Computed values

LiNaSiH6 (F-43m, cubic), (110)-oriented surface, 10.0 Å thick film by r2SCAN -> electron affinity 2.62 eV
Al4P2AsSb (R3m), (11-20) surface, 8.1 Å film by PBEsol+D3(BJ) -> electron affinity 4.24 eV
In2CuPS2 (I-4m2, tetragonal), (100)-oriented surface, 8.0 Å thick film by revPBE -> electron affinity 4.43 eV
Sn3S2Te2Se2, two-dimensional crystal by PBEsol (remark: doubtful) -> electron affinity 5.26 eV
SnGeS4 (P2/m), sheet, 2 layers by r2SCAN -> electron affinity 5.61 eV
rock-salt LiCl (Fm-3m), (110) surface, 16.1 Å film by PBE+D3 -> electron affinity 1.15 eV
ZnMgO2 (P3m1, trigonal), (11-20)-oriented surface, 6.5 Å thick film by PBEsol -> electron affinity 3.59 eV
rhombohedral Bi, (11-20)-oriented surface, 6.9 Å thick film by PBE -> electron affinity 4.26 eV
orthorhombic SnSe (Pnma, orthorhombic), two-dimensional crystal, 4 monolayers by LDA -> electron affinity 4.01 eV [expt.: SnSe (orthorhombic (GeS-type, Pnma)): electron affinity = 4.03 eV ((100) face, photoemission plus optical absorption)]
SrCaSbI (P4/mmm), (110) surface, 9.9 Å film by HSE06+D4 -> electron affinity 2.81 eV
AlGa4N5 (I-4, tetragonal), (100)-oriented surface, 14.1 Å thick film by HSE06@PBE -> electron affinity 5.55 eV
CdO (F-43m), (110) surface, 5.4 Å film by HSE06 -> electron affinity 4.43 eV
1T-SnSe2, two-dimensional crystal, 3 monolayers by r2SCAN+rVV10 -> electron affinity 5.32 eV [expt.: SnSe2 (P-3m1): electron affinity = 5.18 eV (n-type)]
MoSeTe, two-dimensional crystal by LDA (remark: doubtful) -> electron affinity 4.37 eV
wurtzite AlN, (10-10)-oriented surface, 5.4 Å thick film by PBEsol -> electron affinity 3.21 eV [expt.: AlN (wurtzite, P63mc): electron affinity = 1.9 eV (298 K)]
HgSe, (110) film, about 9 Å thick, with Te for the outermost Se by r2SCAN -> electron affinity 4.25 eV